PET-OMAD-S (machine-learned potential) predicts that CaCu5-type Cu5Y has a C44 of 44.76 GPa, a Voigt-Reuss-Hill Poisson ratio ν_VRH of 0.321, a polycrystalline longitudinal sound velocity of 4.703 km s⁻¹, a transverse sound velocity v_t of the polycrystalline aggregate of 2.415 km s⁻¹ and a Θ_D (elastic) of 331.9 K.
PBE+U predicts that CoPtO2 [R-3m] (+3% (0001) biaxial strain) has an elastic strain energy of 21.91 meV per atom and an average in-plane stress (σ_xx + σ_yy)/2 (tensile > 0) of 10.95 GPa.
optB88-vdW predicts that Hf2Nb2C3 [I4/mmm] (using the Nb2W2C3 cell parameters) has a density of states within about 0.2 eV of the Fermi energy of 0.578 states/eV per atom.
WC gives Bi2Mg2Ca [P-3m1] (under 1 GPa pressure) a directionally averaged hole effective mass (harmonic mean) of 0.108 mₑ. In the lab, Bi2Mg2Ca (P-3m1) at ambient pressure shows a hole mass of 0.46 m_e (single crystal, density-of-states mass from room-temperature Seebeck and Hall data).
GGA-PBE gives HfSiC2 [P-4m2] (ε_[100] = -2%, uniaxial) a mean atomic volume of 13.2 Å^3/atom.
GGA-PBEsol gives In4P3As [P-4m2] a Hill-averaged shear modulus G_H of 30.91 GPa, a Young's modulus (Voigt–Reuss–Hill average) of 79.85 GPa, a C11 of 112.5 GPa, a C12 of 29.19 GPa and a C13 of 50.41 GPa.
r²SCAN gives ZrGeC2 [R3m] a heat of formation of 0.13 eV per atom.
r²SCAN gives B2 RuTi a mean atomic volume of 14.5 Å^3/atom. Measurements on it find a volume of 14.47 Å³/atom (diffraction).